DFT results

α-PbO2-type GeO2 (Pbcn), Co substituting for Ge, 1 in 8 / GAM (remark: doubtful: it includes the strain energy of another functional's geometry) / substitution energy E_sub: 3.7 eV
Cd2SeTe (Pmc21) / r²SCAN / a: 4.491 angstrom / unit cell dimension b: 7.755 angstrom / length of lattice vector c: 7.337 angstrom
CaB2SiO6 (R-3), Ga_B defect, dopant: Ga, 25% / HSE06 / calculated largest gap near EF: 6.085 eV / calculated HOMO-LUMO gap: 6.085 eV
Cr3Mn4 (I4/mmm) / v2-sregTM / calculated band gap Eg: 0.0 eV
Y3Sc3P2As3Sb (Cm) / PBEsol / incompressibility: 85 GPa
CoRh3Cu4Al8 (Imm2) / LDA (remark: doubtful: it includes the strain energy of another functional's geometry) / ΔEf: -0.7 eV per atom
HfN (P6_3/mmc), Cl_N defect, 1-in-16 replacement / rev-vdW-DF2 / density of states N(E) averaged over approximately EF ± 0.4 eV: 0.235 states/eV per atom
YNiZnSi2 (I-4m2), (100) facet, 7.8 Å thick layer / r²SCAN-L / density of states N(E) averaged over approximately EF ± 0.2 eV: 0.516 states/eV per atom
Ruddlesden-Popper Ba2SnO4 (I4/mmm), Li_Sn defect, 1-in-5 replacement / r²SCAN / a: 4.152 angstrom / length of lattice vector c: 13.35 angstrom / mean dopant–neighbour distance over the 6 closest atoms: 2.165 angstrom / ΔV_atom/V_atom: -0.019 %
L12 TaIr3 (Pm-3m), Sc_Ta defect, 1-in-8 replacement / HISS / density of states N(E) averaged over approximately EF ± 0.4 eV: 0.200 states/eV per atom
Al2PSb (Fdd2) / SevenNet-0 (machine-learned potential) / V/N: 25 A^3/atom
BiTeS (C2/m), (001) facet, 5.6 Å thick layer / PBEsol / calculated direct gap Eg,dir: 0.834 eV
ZrPd2Cu (Pmmn), (100) facet, 9.1 Å thick layer / r²SCAN+SOC (remark: doubtful: it includes the strain energy of another functional's geometry) / surface energy σ: 1.7 J m⁻²
Sr2Pd4GeAs3 (C222), Ba_Sr defect, 1-in-6 replacement / optB88-vdW / density of states N(E) averaged over approximately EF ± 0.4 eV: 0.528 states/eV per atom
PbHfO3 (Ima2) / HSE06 / ΔEf: -2.6 eV per atom
Sc2VAsO8 (I-4m2) / PET-MAD-S 1.6 (machine-learned potential) / V/N: 12 A^3/atom
CsO3 (P21/c), (100) surface, 11.6 Å film / LDA (remark: doubtful: it includes the strain energy of another functional's geometry) / surface energy σ: 0.1 J m⁻²
HfP2O6Cl2 (P-3m1) / HSE06+D3 (remark: doubtful: the k-points may have missed a band edge, or a crossing of bands) / average electron effective mass: 1.12 m0
CsBrF6 (R-3m) / HSE06 / V/N: 19 A^3/atom [expt.: CsBrF6 (R-3): volume = 17.48 Å³/atom (diffraction)]
In7N2P3As2 (Cm), Sn_As defect (site 1 of 2), dopant: Sn, 25% / PBEsol (remark: doubtful) / cell spin magnetic moment: 0.230 μB / max. atomic spin moment ms: 0.060 μB
ReAuGa2 (Pmma) / PBEsol / calculated band gap Eg: 0.0 eV
BaCaZnAs2 (Cmc2_1), (110) facet, 16.7 Å thick layer / HSEsol / calculated direct gap Eg,dir: 1.405 eV
Ca2Al2O5 (Ima2), W_Al defect (4-fold site), 1-in-8 replacement / DD-PBE0 / calculated largest gap near EF: 3.327 eV / calculated HOMO-LUMO gap: 3.327 eV / cell spin magnetic moment: 1 μB / max. atomic spin moment ms: 0.436 μB
SrLa2ZrO6 (R3) / SevenNet-l3i5 (machine-learned potential) / incompressibility: 101 GPa
CuAu-type CuInS2, Si_In defect, 1-in-8 replacement / r²SCAN / substitution energy E_sub: 1.6 eV
Ni2Ge (P6_3/mmc), Ru_Ge defect, 1-in-12 replacement / r²SCAN / density of states N(E) averaged over approximately EF ± 0.4 eV: 0.618 states/eV per atom / spin polarisation in the vicinity of the Fermi level: -6.25 % / cell spin magnetic moment: 3.398 μB / max. atomic spin moment ms: 1.557 μB
TaRhCu4 (F-43m) / PET-OMAD-S (machine-learned potential) / ΔEf: -0.1 eV per atom
Lu2Te3 (Fddd), (001) facet, 6.3 Å thick layer / HSE06 / calculated direct gap Eg,dir: 1.884 eV
ZrIr2In (I4/mmm) / r²SCAN / a: 4.328 angstrom / length of lattice vector c: 7.296 angstrom / ρ: 14.35 g/cm^3 / average nearest-neighbor distance ⟨dNN⟩: 2.830 angstrom / minimum distance between any two atoms: 2.830 angstrom
Nb3Ir (Pm-3n), Ge_Nb defect, 1-in-24 replacement / TM (remark: doubtful: it includes the strain energy of another functional's geometry) / substitution energy E_sub: 0.1 eV
Sc4RuIr3 (I4/mmm), neutral Sc vacancy, 32-atom cell / r²SCAN / density of states N(E) averaged over approximately EF ± 0.4 eV: 0.412 states/eV per atom
Ba3CaGe2O8 (P-3m1), H_O defect (2-fold site), 1-in-16 replacement / r²SCAN / cell spin magnetic moment: 1 μB / max. atomic spin moment ms: 0.237 μB